Computed values

Task: estimate the r2SCAN result for Ba16WGe16Si15 (R3).
Answer: shear modulus 31 GPa and Young's modulus 77 GPa

Task: estimate the r2SCAN result for AcCu2Zn9 (I41/amd, No. 141).
Answer: net magnetic moment 0.00 μB/atom

Q: What does r2SCAN give for the (110) surface of inverse spinel Mg2TiO4 (Imma)?
A: The surface energy is 1.15 J/m2.

Task: estimate the HSE06 result for Tl2S3 (R-3m, No. 166).
Answer: calculated least direct gap 0.57 eV

Task: estimate the r2SCAN result for GdPt2Zn3 (P6/mmm, No. 191).
Answer: density 11.96 g/cm³, energy above competing phases -2 meV/atom, cohesive energy 4.08 eV/atom and states at Fermi level 0.42 per eV per atom

Task: estimate the r²SCANh result for ordered MgSn0.9375Si0.0625P2 (I-4, No. 82).
Answer: calculated band gap with spin-orbit coupling 2.36 eV, density 3.37 g/cm³ and energy above competing phases 3 meV/atom

Task: estimate the r2SCAN result for a (01-18) slab of BaMg(CO3)2 (R-3c, No. 167).
Answer: ionization energy 6.05 eV

Q: What does r2SCAN give for BiMg2O4 (C2/m)?
A: The bulk modulus is 116 GPa.

Q: What does r²SCAN+rVV10 give for Ga3Mo(NO2)4(NO3)16 (P1) (remark: the magnetic order is undecided)?
A: The net magnetic moment is 0.01 μB/atom.

Task: estimate the r²SCAN, harmonic result for Sc5HfN5 (C2/m, No. 12) (element: N).
Answer: root-mean-square displacement of N along one axis at 298 K by r2SCAN 0.062 Å

Q: What does r2SCAN give for Th3Ru (Cmcm, No. 63)?
A: The net magnetic moment is 0.00 μB/atom.

Q: What does r²SCAN with independent particles and HSE06's gap, at long wavelengths give for K2TiO3 (Cmcm, No. 63) (gap: HSE06, wavelength: 589, thickness: 500)?
A: The long-wave refractive index by independent particles is 1.78 and the long-wave birefringence by independent particles is 0.067.

Task: estimate the r2SCAN result for Dy5Tl3 (I4/mcm, No. 140).
Answer: bulk modulus 60 GPa

Task: estimate the r2SCAN result for Ti3ZnO (Cmcm, No. 63).
Answer: bulk modulus 159 GPa

Q: What does LDA give for Nb3B2 (P4/mbm, No. 127)?
A: The bulk modulus is 263 GPa.

Task: estimate the r2SCAN result for a (010) slab of NbMoO4 (Cmmm, No. 65).
Answer: surface energy 0.91 J/m2

Task: estimate the band alignment (HSE06, as a correction to r²SCAN+rVV10) result for a (0001) slab of BiGeTe3 (R-3, No. 148) (against: InP).
Answer: barrier for electrons from InP by HSE06 -0.13 eV, barrier for holes from InP by HSE06 -0.46 eV and limiting barrier from InP by HSE06 -0.46 eV

Q: What does r²SCAN+U with independent particles and HSE06's gap, at 589 nm give for FeIn(BO3)2 (R-3) (gap: HSE06, wavelength: 589, thickness: 500)?
A: The refractive index at 589 nm, if that lies below the direct gap is 1.95 and the birefringence at 589 nm, if that lies below the direct gap is 0.096.

Task: estimate the r2SCAN result for HgTl2O (R3m, No. 160).
Answer: distance from the electrons' edge to the other spin's 0.00 eV, electrons' distance to the next band at their edge 0.78 eV, holes' least distance to the next band, among the states near their edge 1.13 eV, hole mass in the lightest direction 0.17 mₑ, hole mass in the heaviest direction 1.01 mₑ and distance from the holes' edge to the other spin's 0.00 eV

Task: estimate the HSE06 result for rhombohedral BaTiO3.
Answer: calculated least direct gap 4.33 eV and calculated band gap with spin-orbit coupling 3.95 eV
Experimentally, BaTiO3 (P4mm) has a smallest direct gap of 3.05 eV (298 K, optical absorption) and a band gap of 3.2 eV.

Q: What does r2SCAN give for Ba3PtZn2 (Pnma, No. 62)?
A: The bulk modulus is 16 GPa.

Task: estimate the r²SCAN+U+rVV10 result for CoTi2O5 (Cmcm, No. 63).
Answer: density 4.27 g/cm³ and energy above competing phases 7 meV/atom

Task: estimate the r2SCAN result for Pd6SnBi2 (I4mm, No. 107).
Answer: net magnetic moment 0.00 μB/atom

Task: estimate the r²SCAN+rVV10 result for Sc4SbTe4 (C2/m, No. 12).
Answer: elongation of the equilibrium shape 1.06, flatness of the equilibrium shape 1.204, share of the equilibrium shape on its main form of face 49 %, mean surface energy of the equilibrium shape 0.55 J/m², formation energy of a 5 nm particle -1.244 eV per atom and sphericity of the equilibrium shape 0.85